LaCuTeS (P21/c): calculated and measured properties

Volume. Calculations give 23.75 Å³/atom with DFT (r2SCAN), 23.45 Å³/atom with PBE+D3, 23.25 Å³/atom with PET-MAD-S 1.6+D3(BJ) (machine-learned potential), 22.6 Å³/atom with DFT-PBEsol, 23.94 Å³/atom with CHGNet 0.3.0 (machine-learned potential), 23.66 Å³/atom with hybrid DFT (HSE06), 22.97 Å³/atom with vdW-DF3-opt1, 23.35 Å³/atom with r2SCAN+rVV10, 23.73 Å³/atom with r2SCANh and 23.75 Å³/atom with r2SCAN+SOC. In the lab it is 23.46 Å³/atom (153 K, diffraction).